{"compound": "ICl", "space_group": "#14", "experimental value": "formation enthalpy = -8.44 kcal/mol (α, 298 K)", "method": "DFT-PBEsol", "ΔE_f [eV per atom]": -0.20}
{"compound": "YbCl2", "space_group": "#61", "experimental value": "formation enthalpy = -772 kJ/mol (orthorhombic)", "method": "PBE+D3", "ΔE_f [eV per atom]": -2.42}
{"compound": "B2 PdAl", "space_group": "#221", "experimental value": "PdAl (phase not stated): formation enthalpy = -185 kJ/mol", "method": "revTPSS", "ΔE_f [eV per atom]": -0.88}
{"compound": "Bi2Mo3O12", "space_group": "#14", "method": "revPBE", "ΔE_f [eV per atom]": -1.71}
{"compound": "half-Heusler MnNiSb", "method": "r²SCAN+D4", "ΔE_f [eV per atom]": -0.39}
{"compound": "Rb2TeI6", "space_group": "Fm-3m", "method": "DFT-PBE", "ΔE_f [eV per atom]": -0.77}
{"compound": "Pd2ZrSn", "space_group": "#225", "method": "DFT-PBE", "ΔE_f [eV per atom]": -0.73}
{"compound": "Fe2P-type Pt2Ge", "system": "r2SCAN-optimized structure", "method": "RPA", "ΔE_f [eV per atom]": -0.37}
{"compound": "NaAlGe", "space_group": "#129", "method": "SCAN", "ΔE_f [eV per atom]": -0.25}
{"compound": "HgCdSBr", "space_group": "#65", "method": "rev-vdW-DF2", "ΔE_f [eV per atom]": -0.27}
{"compound": "BiTaO4", "space_group": "#52", "method": "LAK", "ΔE_f [eV per atom]": -2.50}
{"compound": "chalcopyrite AgInTe2", "experimental value": "formation enthalpy = -115 kJ/mol (at 298 K, by electromotive force measurements)", "method": "DFT (r2SCAN)", "ΔE_f [eV per atom]": -0.38}